Simulation summary

Cs2PtP2 (Cmcm) by r²SCAN => density ρ 5.37 g/cc, E_hull (compound itself excluded from the hull) -23 meV atom⁻¹, cohesion energy 3.45 eV atom⁻¹
Li5PrO4 (I-4) by r²SCAN => density ρ 4.14 g/cc, E_hull (compound itself excluded from the hull) 104 meV atom⁻¹
CdCoTc2O6 (R-3) by r²SCAN+U => volume 12 Å^3/atom
CsRu(PO4)2 (C2/m) by r²SCAN => E(lowest non-FM order) − E(FM) -69 meV per magnetic atom
Li2AuSb (C2/c) by HSEsol => volume 18 Å^3/atom [lab value: Li2AuSb (F-43m): volume 16.71 Å³/atom (diffraction)]
MnSe (Pm-3n) by r²SCAN => E_f -0.7 eV atom⁻¹ [lab value: MnSe (cubic, Fm-3m): formation enthalpy -155.6 kJ/mol (298 K)]
CrFeNi2 (P4/mmm) by r²SCAN => calculated energy gap 0.0 eV
Ni2AlSi (P21) by r²SCAN => net magnetic moment μ 0.0 μB/atom